{"formula": "IrO2", "sg": "P42/mnm", "case": "-2.25% biaxial strain in the (001) plane", "xc": "DFT-LDA", "calculated band gap [eV]": 0.00, "experiment": "unstrained IrO2 (rutile, P42/mnm): band gap = 0 eV (metallic, no gap)"}
{"formula": "CdZnW₂O₈", "sg": "P2", "xc": "GGA-PBEsol", "remark": "doubtful", "hole mass (harmonic mean over directions) [m_e]": 1.123}
{"formula": "FeAsO₄", "sg": "Cmcm", "xc": "GGA-PBE", "net moment [μB/atom]": 0.81}
{"formula": "Ir₂PtCuAl₈", "sg": "C222", "xc": "WC", "calculated band gap [eV]": 0.00}
{"formula": "rock-salt SrS", "sg": "Fm-3m", "case": "+2% uniaxial strain along [001]", "xc": "GGA-PBEsol", "hole mass (harmonic mean over directions) [m_e]": 0.504, "energy relative to the unstrained cell [meV/atom]": 3.517, "uniaxial stress, positive in tension [GPa]": 2.050}
{"formula": "Sr₄AlSbO₈", "sg": "C2/m", "xc": "GGA-PBEsol", "calculated smallest direct gap [eV]": 2.708}
{"formula": "wurtzite ZnS", "sg": "P6₃mc", "case": "uniaxial [112̄0] strain of +0.8%", "xc": "DFT-LDA", "energy relative to the unstrained cell [meV/atom]": 0.345, "uniaxial stress, positive in tension [GPa]": 0.701}
{"formula": "Mg₇La", "sg": "P4/mmm", "case": "+1% (001) biaxial strain", "xc": "SevenNet-l3i5 (machine-learned potential)", "lowest optical phonon at the zone centre (negative if imaginary) [cm⁻¹]": 71.92}
{"formula": "wurtzite MgO", "sg": "P6₃mc", "case": "uniaxial [112̄0] strain of +0.8%", "xc": "DFT-LDA", "volume [Å³/atom]": 11.7, "experiment": "unstrained MgO (Fm-3m): volume = 9.28 Å³/atom (77 K, diffraction)"}
{"formula": "TaAl₂", "sg": "P6₂22", "case": "at a pressure of 16 GPa", "xc": "GGA-PBEsol", "lattice constant a [Å]": 4.796, "lattice constant c [Å]": 6.750, "density [g/cm³]": 8.703, "mean distance to the nearest neighbour [Å]": 2.635, "shortest distance from Ta to its first shell of neighbours [Å]": 2.635, "longest distance from Ta to its first shell of neighbours [Å]": 2.783}
{"formula": "Co₄NiSi₁₀", "sg": "Immm", "case": "shear strain of +3.6% between the [100] and [001] directions", "xc": "PET-OMat-S (machine-learned potential)", "energy relative to the unstrained cell [meV/atom]": 2.459, "shear stress [GPa]": 1.688}
{"formula": "hcp Zn", "sg": "P6₃/mmc", "xc": "DFT-LDA", "volume [Å³/atom]": 13.4, "experiment": "volume = 15.21 Å³/atom (diffraction)"}